C3 Nb2 W2 in C2/m / PET-MAD-S 1.6 (machine-learned potential) / volume per atom 11.8 Å³ per atom
BaZn2Bi2 in I4/mmm, +1% uniaxial strain along [110] / MACE-MPA-0 (machine-learned potential) / volume per atom 29.2 Å³ per atom
CoVO4 in Cmmm, +2% biaxial strain in the (100) plane, other dimensions held / GGA-PBEsol / electronic DOS in a window of about ±0.2 eV centered on the Fermi energy 0.551 states/eV per atom / E(ε) − E(0) 13.90 meV/atom / average in-plane stress (tensile positive) 12.13 GPa
C3H5NTe2 in P-1, on the lattice of C3H5NSe2 / HSE06+D3(BJ) / lowest optical phonon frequency at Γ (imaginary shown as negative) 46.00 cm⁻¹
Cd1 Li2 Se2 Si1 Te2 in Fmm2 / SG4 / lowest optical phonon frequency at Γ (imaginary shown as negative) 35.59 cm⁻¹
beryllium selenide in P-3m1 / LMBJ / effective mass of electrons 0.50 m_e
F14 N2 Pd1 in I4/m / rev-vdW-DF2 / calculated energy band gap 1.98 eV
anatase (titania), -1.5% uniaxial strain along [100] / MACE-MPA-0 (machine-learned potential) / volume per atom 11.8 Å³ per atom; vs experiment: unstrained TiO2 (I41/amd): volume 12.01 Å³/atom (diffraction)
Al2 Ni1 Se4 in C2/m / PBEsol+DMFT (remark: not the ground state) / largest long-lived d-shell local moment in the paramagnetic state 0.639 μ_B / maximum instantaneous local moment of a d shell 1.140 μ_B / quasiparticle mass enhancement 1.986
Co3 Ru2 in P4/mmm / vdW-DF-cx / electronic DOS in a window of about ±0.2 eV centered on the Fermi energy 1.505 states/eV per atom / spin polarisation in the vicinity of the Fermi level -3.46 % / maximum atom-resolved spin moment 1.639 μ_B
Ge5 P6 Sn1 Sr3 in Cm / N12-SX / calculated Eg^dir 0.570 eV
Cu1 Mn3 Pt12 in P4/mmm / SevenNet-0 (machine-learned potential) (remark: without LO-TO splitting) / highest Γ-point phonon frequency 182 cm⁻¹